Within DFT (PBEsol), CrFeO₃ (space group R32, no. 155) is found to have a calculated Eg (direct) of 0.370 eV. In experiments on CrFeO3 (alloy, R-3c), the band gap is 1.67 eV (diffuse reflectance at room temperature). KLaTi2O6 (space group Amm2) (-1% uniaxial strain along [100]) was studied in DFT (PBEsol), where its cell volume per atom equals 11.8 Å³/atom. Within DFT (PBE), Co3NiSi8 (space group Pm-3m) (+2.4% uniaxial strain along [001]) is found to have a cell volume per atom of 13.1 Å³/atom. Within DFT (PBE), AgFeOS (space group R3m) is found to have a cell volume per atom of 13.5 Å³/atom.